DFT results

LaFe$_2$Ga$_2$B in No. 123; r²SCAN; G-modulus 74.3 GPa; Young's modulus 180 GPa; Poisson coefficient 0.21; mass density 7.03 g/cm^3; bulk modulus (K) 105 GPa; elastic anisotropy (universal index) 0.11
Y$_4$ScSe$_5$ in No. 139; r²SCAN; G-modulus 35.3 GPa; Young's modulus 92.9 GPa; Poisson coefficient 0.32; mass density 5.68 g/cm^3; bulk modulus (K) 84.4 GPa; elastic anisotropy (universal index) 2.8
Nb$_4$GeB$_2$As in No. 187; r²SCAN; G-modulus 112 GPa; Young's modulus 280 GPa; Poisson coefficient 0.26; mass density 7.53 g/cm^3; bulk modulus (K) 191 GPa; elastic anisotropy (universal index) 0.73
SrTaIr in No. 129; r²SCAN; G-modulus 32.7 GPa; Young's modulus 83.0 GPa; Poisson coefficient 0.27; mass density 9.93 g/cm^3; bulk modulus (K) 45.4 GPa; elastic anisotropy (universal index) 1.8
AgNiO(AsO$_4$) in No. 2; r2SCAN+U; G-modulus 43.3 GPa; Young's modulus 109 GPa; Poisson coefficient 0.26; mass density 5.56 g/cm^3; bulk modulus (K) 66.0 GPa; elastic anisotropy (universal index) 1.2
Mg3MnBr8 in R-3m; r2SCAN+U+rVV10; G-modulus 12.1 GPa; Young's modulus 30.5 GPa; Poisson coefficient 0.26; mass density 3.98 g/cm^3; bulk modulus (K) 18.9 GPa; elastic anisotropy (universal index) 3.0
CsRu$_2$As$_2$ in No. 139; r²SCAN; G-modulus 23.4 GPa; Young's modulus 59.4 GPa; Poisson coefficient 0.27; mass density 6.61 g/cm^3; bulk modulus (K) 43.1 GPa; elastic anisotropy (universal index) 1.4
Sc$_3$Sb$_2$Se in No. 71; r²SCAN; G-modulus 46.4 GPa; Young's modulus 115 GPa; Poisson coefficient 0.24; mass density 5.32 g/cm^3; bulk modulus (K) 74.4 GPa; elastic anisotropy (universal index) 0.71
TeSe$_2$ in No. 166; r2SCAN+rVV10; G-modulus 14.9 GPa; Young's modulus 38.3 GPa; Poisson coefficient 0.29; mass density 5.64 g/cm^3; bulk modulus (K) 26.6 GPa; elastic anisotropy (universal index) 3.0
La8SiTe4S3 in R-3m; r2SCAN+rVV10; G-modulus 36.7 GPa; Young's modulus 93.3 GPa; Poisson coefficient 0.27; mass density 6.03 g/cm^3; bulk modulus (K) 67.4 GPa; elastic anisotropy (universal index) 1.9
GeSbTe$_3$ in No. 11; r2SCAN+rVV10; G-modulus 10.9 GPa; Young's modulus 29.5 GPa; Poisson coefficient 0.35; mass density 6.33 g/cm^3; bulk modulus (K) 31.5 GPa; elastic anisotropy (universal index) 0.62
TlSbSe$_2$ in No. 11; r2SCAN+rVV10; G-modulus 14.9 GPa; Young's modulus 38.6 GPa; Poisson coefficient 0.30; mass density 7.17 g/cm^3; bulk modulus (K) 30.8 GPa; elastic anisotropy (universal index) 3.2
Ti$_4$PTe$_5$ in No. 12; r²SCAN; G-modulus 37.1 GPa; Young's modulus 90.4 GPa; Poisson coefficient 0.22; mass density 6.02 g/cm^3; bulk modulus (K) 53.0 GPa; elastic anisotropy (universal index) 0.20
La4AuZn3 in P4/mmm; r²SCAN; G-modulus 25.8 GPa; Young's modulus 66.7 GPa; Poisson coefficient 0.29; mass density 7.42 g/cm^3; bulk modulus (K) 54.1 GPa; elastic anisotropy (universal index) 0.32
MgPdZn2 in Pmmn; r²SCAN; G-modulus 28.4 GPa; Young's modulus 77.9 GPa; Poisson coefficient 0.37; mass density 7.28 g/cm^3; bulk modulus (K) 100 GPa; elastic anisotropy (universal index) 3.4
V$_6$MnGa in No. 200; r²SCAN; G-modulus 97.0 GPa; Young's modulus 244 GPa; Poisson coefficient 0.26; mass density 6.78 g/cm^3; bulk modulus (K) 167 GPa; elastic anisotropy (universal index) 0.08
Zr$_6$FeAg$_2$ in No. 189; r²SCAN; G-modulus 29.0 GPa; Young's modulus 79.5 GPa; Poisson coefficient 0.37; mass density 7.41 g/cm^3; bulk modulus (K) 103 GPa; elastic anisotropy (universal index) 0.01
Sc$_6$O$_2$N in No. 148; r²SCAN; G-modulus 69.9 GPa; Young's modulus 173 GPa; Poisson coefficient 0.23; mass density 3.68 g/cm^3; bulk modulus (K) 108 GPa; elastic anisotropy (universal index) 0.19
CsCl-type TiOs; r²SCAN; G-modulus 147 GPa; Young's modulus 372 GPa; Poisson coefficient 0.27; mass density 13.5 g/cm^3; bulk modulus (K) 264 GPa; elastic anisotropy (universal index) 0.14
Ti$_3$PdPt$_2$ZnIn$_2$ in No. 38; r²SCAN; G-modulus 61.3 GPa; Young's modulus 161 GPa; Poisson coefficient 0.32; mass density 10.4 g/cm^3; bulk modulus (K) 144 GPa; elastic anisotropy (universal index) 0.27
CuAs$_4$S$_3$Cl in No. 57; r2SCAN+rVV10; G-modulus 9.8 GPa; Young's modulus 24.7 GPa; Poisson coefficient 0.25; mass density 3.81 g/cm^3; bulk modulus (K) 16.5 GPa; elastic anisotropy (universal index) 0.33
Hf4BN2 in Cmcm; r²SCAN; G-modulus 130 GPa; Young's modulus 326 GPa; Poisson coefficient 0.25; mass density 13.1 g/cm^3; bulk modulus (K) 219 GPa; elastic anisotropy (universal index) 0.09
Ca2 Co1 O6 W1 in #14; r2SCAN+U; G-modulus 71.8 GPa; Young's modulus 187 GPa; Poisson coefficient 0.30; mass density 5.97 g/cm^3; bulk modulus (K) 155 GPa; elastic anisotropy (universal index) 0.14
PdPt$_2$Zn$_8$ in No. 71; r²SCAN; G-modulus 32.2 GPa; Young's modulus 89.3 GPa; Poisson coefficient 0.39; mass density 10.6 g/cm^3; bulk modulus (K) 129 GPa; elastic anisotropy (universal index) 2.9
C$_{10}$H$_{11}$N$_3$O in No. 9; r2SCAN+rVV10; G-modulus 6.4 GPa; Young's modulus 16.4 GPa; Poisson coefficient 0.29; mass density 1.35 g/cm^3; bulk modulus (K) 10.3 GPa; elastic anisotropy (universal index) 2.4
orthorhombic copper germanate in No. 51; r2SCAN+rVV10; G-modulus 33.5 GPa; Young's modulus 85.5 GPa; Poisson coefficient 0.28; mass density 5.23 g/cm^3; bulk modulus (K) 48.4 GPa; elastic anisotropy (universal index) 5.0 [measured: density 5.1 g/cm³ (300 K), bulk modulus 40 GPa]
Bi2Se3 in P-3m1; r2SCAN+rVV10; G-modulus 16.2 GPa; Young's modulus 41.8 GPa; Poisson coefficient 0.29; mass density 7.36 g/cm^3; bulk modulus (K) 30.9 GPa; elastic anisotropy (universal index) 1.2 [measured: Bi2Se3 (R-3m): bulk modulus 32.9 GPa (powder, equation-of-state fit); Bi2Se3 (hexagonal, R-3m): density 7.5 g/cm³ (298 K); Bi2Se3 (rhombohedral, R-3m): Young's modulus 58.6 GPa (298 K, 360 nm polycrystalline (001)-oriented film on sapphire, nanoindentation)]
Hf$_2$NbC$_3$ in No. 164; r²SCAN; G-modulus 208 GPa; Young's modulus 496 GPa; Poisson coefficient 0.19; mass density 11.2 g/cm^3; bulk modulus (K) 269 GPa; elastic anisotropy (universal index) 0.03
YPt$_3$Ga$_2$ in No. 194; r²SCAN; G-modulus 60.1 GPa; Young's modulus 160 GPa; Poisson coefficient 0.33; mass density 13.1 g/cm^3; bulk modulus (K) 150 GPa; elastic anisotropy (universal index) 0.11
Cs$_2$RbAlAs$_2$ in No. 72; r2SCAN+rVV10; G-modulus 10.1 GPa; Young's modulus 25.5 GPa; Poisson coefficient 0.26; mass density 4.15 g/cm^3; bulk modulus (K) 17.3 GPa; elastic anisotropy (universal index) 1.3
defect-spinel aluminium sulfide; r²SCAN; G-modulus 44.9 GPa; Young's modulus 113 GPa; Poisson coefficient 0.26; mass density 2.68 g/cm^3; bulk modulus (K) 78.5 GPa; elastic anisotropy (universal index) 1.0 [measured: Al2S3 (wurtzite, P63mc): density 2.55 g/cm³]
AgTa3S6 in P63/mcm; r²SCAN; G-modulus 29.5 GPa; Young's modulus 77.0 GPa; Poisson coefficient 0.30; mass density 7.06 g/cm^3; bulk modulus (K) 54.1 GPa; elastic anisotropy (universal index) 5.9